Computed values

Within PBEsol, HfLi2N2 [P63/mmc, No. 194] is found to have a bulk modulus B_0 of 132 GPa.

Within HSE06, SrBa2B3O3N3 [Cc, No. 9] is found to have a formation energy of -1.97 eV/atom.

Within r2SCAN+rVV10, In2SrP2 [P63/mmc, No. 194] is found to have a volume per atom of 26.1 Å3/atom. Experimentally, In2SrP2 (P63/mmc) has a volume of 25.86 Å³/atom (90 K, diffraction).

ScHo3Li4Te8 [P3m1, No. 156] was studied in r2SCAN+rVV10, where its formation energy equals -1.45 eV/atom.

Within HSEsol, Bi2Al31Sb15As16 [P1, No. 1] is found to have a formation energy of -0.38 eV/atom.

P_S in DyTlS2 [R-3m, No. 166] was studied in the study of a defect (r2SCAN, against HSE06's band edges), where its defect formation energy at mid-gap under the most favorable growth conditions equals 0.45 eV.

ScBiTeO6 [P-31c, No. 163] (ion: O, by: vacancy, directions: 1) was studied in r2SCAN (on a learned potential's structures, which DFT didn't relax again where its forces were small, with any size correction from that potential's own relaxations), where its migration energy for vacancy-mediated O diffusion along the most favorable pathway equals 1.75 eV.

Within HSE06+D3, GeSi8C9 [P3m1, No. 156] is found to have a volume per atom of 10.2 Å3/atom.

ordered W0.5Mo0.5O3 (0 0 1) [P21/c, No. 14] was studied in r2SCAN+rVV10, where its VBM depth below vacuum (semi-local functional) equals 8.44 eV and its electron affinity (semilocal DFT) equals 6.27 eV.

PuCuOS [P4/nmm, No. 129] was studied in HSE06, where its calculated minimum direct band gap equals 1.57 eV.

Y12O12(CN2)4TeSe [P-3m1] was studied in r2SCAN, where its formation energy equals -2.63 eV/atom.

Within r2SCAN with the RPA's correction, a neutral O vacancy in Sb2O5 [C2/c] is found to have a RPA-corrected vacancy formation energy of the most electronegative element of 2.60 eV.